LiIn (space group Pm-3m)
functional: PBE+D3(BJ)
volume per atom: 18.3 Å^3/atom
expt.: LiIn (Fd-3m): volume 19.53 Å³/atom (diffraction)

LiBC (space group P63/mmc, #194), at 6 GPa
functional: PW91
volume per atom: 7.4 Å^3/atom

calcite-type NaNO3
functional: PBEsol
volume per atom: 12.4 Å^3/atom
expt.: volume 12.48 Å³/atom (293 K, diffraction)

CaCu2Si2 (space group I4/mmm, #139)
functional: PBEsol
volume per atom: 15.8 Å^3/atom
expt.: volume 16.32 Å³/atom (diffraction)

auricupride (AuCu3), at 12 GPa
functional: vdW-DF2
volume per atom: 13.7 Å^3/atom
expt.: AuCu3 (Pm-3m) at ambient pressure: volume 13.08 Å³/atom (diffraction)

TiSnC2 (space group P-4m2, #115)
functional: PBEsol
volume per atom: 14.4 Å^3/atom

Ga2AlN3 (space group I-4m2, #119)
functional: PET-OMAD-S (machine-learned potential)
volume per atom: 11.1 Å^3/atom

MgPb3S4 (space group Pm-3m, #221)
functional: PBEsol
volume per atom: 24.1 Å^3/atom

NbSiAs (space group P4/nmm, #129)
functional: PET-MAD-S 1.6 (machine-learned potential)
volume per atom: 16.2 Å^3/atom
expt.: volume 16.04 Å³/atom (diffraction)

AgCuRu (space group P3m1, #156)
functional: PBEsol
volume per atom: 13.8 Å^3/atom

face-centered cubic Hf
functional: RPBE
volume per atom: 23.1 Å^3/atom
expt.: Hf (P63/mmc): volume 22.38 Å³/atom (diffraction)

CdSnSeTe (space group P3m1, #156)
functional: PBEsol
volume per atom: 32.7 Å^3/atom

In3AlP4 (space group P-4m2, #115)
functional: PET-OMAD-S (machine-learned potential)
volume per atom: 24.0 Å^3/atom

alpha-GeTe (space group R3m), at 2 GPa
functional: PBEsol
volume per atom: 25.1 Å^3/atom
expt.: GeTe (Fm-3m) at ambient pressure: volume 27.27 Å³/atom (diffraction)

NbWMo2 (space group Fm-3m, #225)
functional: r2SCAN
volume per atom: 16.2 Å^3/atom

rock-salt BaS, +2.4% biaxial strain in the (001) plane
functional: PBE+D3(BJ)
volume per atom: 33.8 Å^3/atom
expt.: unstrained BaS (Fm-3m): volume 32.58 Å³/atom (diffraction)